BP (P63/mmc)
functional: PBEsol
density: 3.432 g/cm^3
average nearest-neighbor distance: 2.163 angstrom
a-axis length: 3.034 angstrom
lattice constant c: 5.072 angstrom
closest interatomic contact involving boron: 2.163 angstrom
experimental value: BP (cubic, F-43m): density 2.97 g/cm³ (theoretical density)

NaZnGe (P4/nmm)
functional: PBE
ΔE_f: -0.10 eV/atom

TaNbSi (P3m1)
functional: r2SCAN
ΔE_f: -0.05 eV/atom

NiGa2 (P-3m1), lattice fixed to that of NiAl2
functional: MACE-MPA-0 (machine-learned potential)
remark: without LO-TO splitting
ω_max(Γ): 224 cm^-1

ordered In0.5Al0.5P (P-4m2), uniaxial [100] strain of -3.6%, laterally clamped
functional: HSE06@PBE
computed energy band gap: 1.96 eV
experimental value: In0.5Al0.5P (zincblende random alloy, F-43m): smallest direct gap 2.6 eV (film, low-temperature optical absorption)

Ag2InGaTe4 (I-4)
functional: PBEsol
ΔE_f: -0.22 eV/atom

NaCl-type LiH, 20 GPa
functional: PBEsol
modulus of rigidity (Hill average): 83.34 GPa
VRH Young's modulus: 194.9 GPa
elastic constant C11: 238.2 GPa
elastic constant C12: 28.12 GPa
elastic constant C44: 71.36 GPa
experimental value: LiH (Fm-3m) at ambient pressure: shear modulus 35 GPa (polycrystal, 298 K, 7Li isotope, ultrasound), Young's modulus 79.3 GPa (polycrystal, 298 K, 7Li isotope, Voigt average of single-crystal constants, ultrasound), C11 66.8 GPa (single crystal, 298 K, 7Li isotope, adiabatic), C12 14.93 GPa (single crystal, 298 K, 7Li isotope, adiabatic), C44 45.01 GPa (single crystal, 298 K, natural Li isotopes, adiabatic)

HfZrCN (P4/mmm)
functional: PBEsol
remark: without LO-TO splitting
ω_max(Γ): 549 cm^-1